First-principles data

GGA-PBEsol predicts that Zr2CN in No. 156 has a mean atomic volume of 12.3 Å³/atom.
r²SCAN predicts that Nb2TiMo in No. 35 has a mean atomic volume of 17.0 Å³/atom.
MACE-MPA-0+D3(BJ) (machine-learned potential) predicts that As2Se2IBr in Pm has a mean atomic volume of 28.5 Å³/atom.
LDA predicts that TiZrTaSe6 in No. 156 has a mean atomic volume of 21.1 Å³/atom.
r²SCAN gives KTiF2Cl2 in P4/mmm a mean atomic volume of 21.0 Å³/atom.
rev-vdW-DF2 gives bcc In a mean atomic volume of 27.1 Å³/atom. In experiments on In (I4/mmm), the volume is 26.14 Å³/atom (diffraction).
rev-vdW-DF2 predicts that spinel CdIn2O4 has a mean atomic volume of 14.5 Å³/atom. Measurements on CdIn2O4 (Fd-3m) find a volume of 13.75 Å³/atom (diffraction).
GGA-PBEsol predicts that NiLi7 in No. 225 has a mean atomic volume of 15.8 Å³/atom.